First-principles data

hybrid DFT (HSE06) predicts that La2 O7 Sr1 Y2 [P4₂/mnm] has an enthalpy of formation of -3.40 eV per atom.
r2SCAN+rVV10 gives the (01-18) As1 In1 S1 Zn1 surface [R3m] a surface formation energy of 0.57 J m-2.
r2SCAN+U gives Ti₄O₇ (tetratitanium heptaoxide) [P1] a compression modulus of 187 GPa.
DFT (r2SCAN) predicts that the (105) Ca1 Ge2 Pt1 surface [Immm] has a workfunction of 3.89 eV.
DFT (r2SCAN) gives O4 V1 Zn2 [P4₁22] an enthalpy of formation of -2.04 eV per atom.
DFT (r2SCAN) gives Bi2 Na1 Tl1 [P4/mmm] a calculated density of 8.93 g/cc, an energy above the convex hull of competing phases of 17 meV atom⁻¹, a cohesive energy of 2.12 eV per atom and a total DOS at the Fermi energy of 0.42 per eV per atom.
DFT (r2SCAN) predicts that Sr₃ZnNb₂O₉ (strontium zinc niobate) [P-3m1] has an enthalpy of formation of -3.00 eV per atom.
DFT (r2SCAN) gives Cd1 Co3 N1 [Pm-3m] an enthalpy of formation of 0.07 eV per atom.
In experiments on TlInS2 (P63/mmc), the volume is 23.63 Å³/atom (diffraction). DFT (r2SCAN) predicts that thallium indium sulfide-III has a volume of 24.2 Å^3/atom.
DFT (r2SCAN) gives the (10-11) B3 Ir1 surface [P6₃/mmc] a workfunction of 5.07 eV.
r2SCAN+U gives Ge2 Na1 O6 V1 [C2/c] an enthalpy of formation of -2.14 eV per atom.
DFT (r2SCAN) gives the (100) surface of antiperovskite Mn3ZnN [Pm-3m] a surface formation energy of 1.32 J m-2.
DFT (r2SCAN) gives Mo3Ir [Pm-3n] a compression modulus of 299 GPa.
DFT (r2SCAN) predicts that the (100) Al2 Sc1 Zr9 surface [P4/mmm] has a surface formation energy of 1.62 J m-2.
the RPA on formation and cohesion (on r2SCAN's orbitals) predicts that Ni2 Sc1 Si2 [I4/mmm] has an ACFDT-RPA formation energy of -0.70 eV per atom and an E_coh (RPA) of 4.97 eV per atom.
r2SCAN+rVV10 gives GeAsSe [C2/m] a compression modulus of 27 GPa.